Computed values

## PbCuPF (P4/mmm)
PET-MAD-S 1.6 (machine-learned potential) results
atomic volume: 19 Å³/atom

## Zr2N2O (Cc), at the lattice parameters of Ti2N2O
r2SCAN results
computed band gap: 2.5 eV

## ZnTe (F-43m)
Stillinger-Weber (force field) results
Hill shear modulus: 19.99 GPa
Young's modulus (Voigt–Reuss–Hill average): 53.05 GPa
elastic tensor component C11: 72.97 GPa
elastic tensor component C12: 40.18 GPa
elastic tensor component C44: 22.81 GPa
Hill-averaged Poisson ratio: 0.327
experiment: shear modulus 23 GPa (polycrystal, 298 K), Young's modulus 61.1 GPa, C11 71.3 GPa (cubic), C12 40.7 GPa (300 K), C44 30.8 GPa (cubic), Poisson's ratio 0.3

## TaNbCo6 (P4/mmm), +1.5% shear strain between [110] and [001]
PBE results
remark: doubtful: the differences between the cells may be largely numerical noise or rounding
density of electronic states g(E) within roughly 0.2 eV on either side of the Fermi level: 1.026 states/eV per atom

## SnGe2Si2 (R3m), at a pressure of 1 GPa
rev-vdW-DF2 results
computed band gap: 0.0 eV

## AlScO3 (R3c)
PBEsol results
atomic volume: 10 Å³/atom
experiment: AlScO3 (Pnma): volume 9.30 Å³/atom (293 K, diffraction)

## GaLuO3 (P3m1), biaxial ε_∥ = -1.2%, (0001) plane
PBEsol results
remark: doubtful
atomic volume: 12 Å³/atom

## TaSiC2 (R3m)
PET-OMat-S (machine-learned potential) results
Hill shear modulus: 87.88 GPa
Young's modulus (Voigt–Reuss–Hill average): 228.9 GPa
elastic tensor component C11: 355.0 GPa
elastic tensor component C12: 113.0 GPa
elastic tensor component C13: 100.8 GPa
elastic tensor component C33: 400.9 GPa

## PbZnS2 (P-6m2), on the lattice of SnZnS2
HSE06 results
computed smallest direct gap: 1.788 eV

## ZnAl2O4 spinel (Fd-3m), -2.4% biaxial strain in the (001) plane
PBE results
atomic volume: 10 Å³/atom
experiment: unstrained ZnAl2O4 (Fd-3m): volume 9.46 Å³/atom (diffraction)

## Hg4MgSe5 (I-4m2)
PBE results
computed band gap: 0.0 eV

## h-BN (P6_3/mmc), ε_[1-100] = +2.4%, uniaxial
LDA results
ΔE vs. the undeformed cell: 13.03 meV/atom
uniaxial stress (tension positive): 20.06 GPa

## omega-Ta (P6/mmm)
PET-MAD-S 1.6 (machine-learned potential) results
lowest zone-centre optic mode frequency (negative when imaginary): -116.6 cm-1

## Ge2Si (P3m1), ε_[11-20] = -1.5%, uniaxial
Tersoff (force field) results
ΔE vs. the undeformed cell: 2.201 meV/atom
uniaxial stress (tension positive): -2.151 GPa

## Sc2InAl2N5 (R3m), R3m order with 12% unlike pairs
rev-vdW-DF2 results
remark: doubtful: it includes the strain energy of another functional's geometry
ΔE relative to the R-3m ordered structure (0% unlike pairs): -9.214 meV/atom

## SnGe3O8 (P2), ε_[001] = +1%, uniaxial
PBEsol results
longest O bond length in the first coordination shell: 2.096 Å
mean lateral strain ε_lat: -0.303 %

## GaSbO4 (P3121), on the lattice of GaAsO4
PBE results
remark: doubtful
hole effective mass (harmonic mean over directions): 3.422 mₑ

## rock salt LiI, at a pressure of 3 GPa
LDA results
atomic volume: 22 Å³/atom
experiment: LiI (Fm-3m) at ambient pressure: volume 27.00 Å³/atom (diffraction)

## MnCdSeTe (Cm), biaxial ε_∥ = -1.5%, (001) plane
PBEsol results
a: 18.55 Å
lattice constant b: 4.311 Å
cell length c: 8.811 Å
crystal density: 5.413 g/cc
average distance from each atom to its closest neighbor: 2.589 Å
shortest bond length from Te to its first coordination sphere: 2.664 Å

## HgCs4P2 (R-3m)
PBEsol results
elastic tensor component C13: 7.01 GPa
elastic tensor component C33: 32.59 GPa
elastic tensor component C44: 4.61 GPa
Hill-averaged Poisson ratio: 0.305
polycrystalline longitudinal elastic wave velocity v_l: 2.290 km/s
polycrystalline shear wave velocity: 1.214 km/s

## Hf3SnO8 (Amm2), +1.2% biaxial strain in the (001) plane
PET-MAD-S 1.6+D3(BJ) (machine-learned potential) results
ΔE vs. the undeformed cell: 5.773 meV/atom
avg. in-plane stress (+ = tension): 6.796 GPa

## PbCsBr2I (Imma), chemically ordered, C2/m
PBEsol results
hole effective mass (harmonic mean over directions): 0.123 mₑ
energy relative to the P4/mmm ordering: 0.949 meV/atom

## InS (P6_3/mmc)
PBE+D3(BJ) results
bulk modulus B: 30 GPa

## HfTaAlC (P-3m1)
LDA results
density of electronic states g(E) within roughly 0.2 eV on either side of the Fermi level: 0.312 states/eV per atom

## ZrGe2SiO8 (P3)
rigid-ion Morse (force field) results
atomic volume: 22 Å³/atom

## BaAg4SrO4 (C2)
PBE results
computed band gap: 1.6 eV

## CoPtSi2 (Pmc2_1), ε_[100] = +2.4%, uniaxial
r2SCAN results
computed band gap: 0.0 eV

## Bi2Pt2YK (Pmm2)
PET-MAD-S 1.6 (machine-learned potential) results
remark: without LO-TO splitting
highest Γ-point phonon frequency: 207 cm-1

## Ga6P5As (Cm)
MACE-MPA-0 (machine-learned potential) results
E_form: -0.3 eV/atom

## Sb2Se2Te (R3m), biaxial ε_∥ = -1%, (0001) plane
PET-OMat-S+D3(BJ) (machine-learned potential) results
atomic volume: 28 Å³/atom
experiment: unstrained Sb2Se2Te (R3m): volume 28.79 Å³/atom (diffraction)

## MnBN2 (P-6m2)
r2SCAN+rVV10 results
computed band gap: 0.0 eV

## GaInAsSb (Pmm2), biaxial ε_∥ = +1.2%, (100) plane
PBEsol results
a: 4.255 Å
lattice constant b: 4.379 Å
cell length c: 6.197 Å
crystal density: 5.482 g/cc
average distance from each atom to its closest neighbor: 2.595 Å
shortest bond length from In to its first coordination sphere: 2.667 Å